When GeSi2 in I41/amd (-2% uniaxial deformation along [100]) is calculated with GFN1-xTB (tight binding), the atomic volume is 22.6 A^3/atom. When MgSnP2 in I-42d (+2.4% uniaxial strain along [110]) is calculated with SevenNet-l3i5 (machine-learned potential), the atomic volume is 25.7 A^3/atom. When ZnCoBa2N in P4/mmm is calculated with LDA, the atomic volume is 22.0 A^3/atom. We ran MS-B86bl on ZnHf2N in R-3m (-1.2% equibiaxial strain in (0001)) and found that its atomic volume is 15.1 A^3/atom. When ZrAl2O5 in Cmcm (+1% equibiaxial strain in (001)) is calculated with r2SCAN, the atomic volume is 11.2 A^3/atom. When NbNiGe in P-62m is calculated with LAK, the atomic volume is 14.7 A^3/atom. Experiment gives BaBr2 (Pnma) a volume of 33.90 Å³/atom (diffraction). When hexagonal BaBr2 in P-62m is calculated with PET-OMat-S+D3(BJ) (machine-learned potential), the atomic volume is 33.8 A^3/atom. We ran r2SCAN on HfLaNO2 in I212121 and found that its atomic volume is 13.9 A^3/atom.